Simulation summary

monoclinic ordered SnSe₀.₅S₀.₅ (space group #14), (2,2) superlattice by rev-vdW-DF2 => V/N 26.0 A^3/atom
cubic barium fluoride (space group #225) by PBE => V/N 20.5 A^3/atom; vs experiment: volume 19.86 Å³/atom (diffraction)
rhombohedral ordered TiNiSi₀.₅Ge₀.₅ (space group #160), (1,1) superlattice by PBE => V/N 14.8 A^3/atom
InBAl2Sb2As2 (space group Pmm2) by MACE-MPA-0 (machine-learned potential) => V/N 24.9 A^3/atom
tetragonal ordered Cd₀.₅Zn₀.₅Se₀.₅S₀.₅ (space group #115), (2,2) superlattice by PBE => V/N 24.7 A^3/atom
tetragonal ordered CaTe₀.₅Se₀.₅ (space group #123), (3,3) superlattice by PBEsol => V/N 28.4 A^3/atom
monoclinic ordered In₀.₇₅Al₀.₂₅As (space group #8) by PBEsol => V/N 26.8 A^3/atom
rhombohedral ordered In₀.₅Ga₀.₅P₀.₂₅As₀.₇₅ (space group #160) by PBE => V/N 25.9 A^3/atom
orthorhombic ordered Ga₀.₅Al₀.₅N (space group #26) by PBEsol => V/N 10.9 A^3/atom
rhombohedral ordered In₀.₅Al₀.₅Sb (space group #160) by r2SCAN => V/N 32.3 A^3/atom
zinc-blende gallium arsenide (space group #216) by r2SCAN+rVV10 => V/N 22.5 A^3/atom; vs experiment: volume 22.59 Å³/atom (diffraction)
monoclinic ordered Si₂Sn₀.₅Ge₀.₅C (space group #6), (1,1) superlattice by PET-OMat-S (machine-learned potential) => V/N 16.9 A^3/atom
half-Heusler MnCoSb by PBE => V/N 16.5 A^3/atom
MoWSi4 (space group P4/mmm), 1 + 1 superlattice by PBE => V/N 13.6 A^3/atom
orthorhombic ordered In₀.₂₅Ga₀.₇₅P (space group #25) by PBEsol => V/N 21.3 A^3/atom
ZnSiO3 (space group C2/m) by PBE => V/N 9.8 A^3/atom; vs experiment: ZnSiO3 (C2/c): volume 11.05 Å³/atom (diffraction)
cubic cesium selenide (space group #225) by r2SCAN => V/N 50.3 A^3/atom
tetragonal ordered CsSn₀.₅Ge₀.₅Br₃ (space group #123), (1,1) superlattice by r2SCAN => V/N 36.8 A^3/atom
orthorhombic ZrNbCN (space group #25), (2,2) superlattice by PET-OMat-S (machine-learned potential) => V/N 11.9 A^3/atom
rhombohedral ordered Hg₀.₅Zn₀.₅S₀.₅Se₀.₅ (space group #160) by PBEsol => V/N 23.9 A^3/atom
RbAgY2F8 (space group P21/m), 2 + 2 superlattice by SevenNet-l3i5+D3(BJ) (machine-learned potential) => V/N 16.1 A^3/atom
hexagonal HfSi₂C₃ (space group #186) by TPSS => V/N 12.2 A^3/atom
trigonal ordered Mo₀.₅W₀.₅B₂ (space group #164), (4,4) superlattice by PBEsol => V/N 9.1 A^3/atom
cassiterite (tin dioxide) by LDA => V/N 11.7 A^3/atom; vs experiment: volume 11.91 Å³/atom (diffraction)
orthorhombic Co₂Pt₃PdNi₂ (space group #25) by SevenNet-0 (machine-learned potential) => V/N 13.4 A^3/atom
orthorhombic ordered Cd₀.₅Hg₀.₅S₀.₇₅Se₀.₂₅ (space group #38), (1,1) superlattice by Stillinger-Weber (force field) => V/N 25.7 A^3/atom
orthorhombic beryllium bromide (space group #72) by SevenNet-0+D3(BJ) (machine-learned potential) => V/N 26.3 A^3/atom; vs experiment: volume 26.77 Å³/atom (diffraction)
Hf3CN (space group R32) by PBEsol => V/N 13.9 A^3/atom
monoclinic ordered ZrSSe₀.₂₅Te₀.₇₅ (space group #8) by PBEsol => V/N 25.4 A^3/atom
Ba2TaSnO6 (space group P4/mmm), 2 + 2 superlattice by PBEsol => V/N 13.9 A^3/atom
orthorhombic calcium bromide chloride (space group #18), (2,2) superlattice by MACE-MPA-0+D3(BJ) (machine-learned potential) => V/N 29.7 A^3/atom
ideal beta-cristobalite germanium dioxide (space group #227) by r2SCAN => V/N 20.8 A^3/atom; vs experiment: GeO2 (P42/mnm): volume 9.21 Å³/atom (diffraction)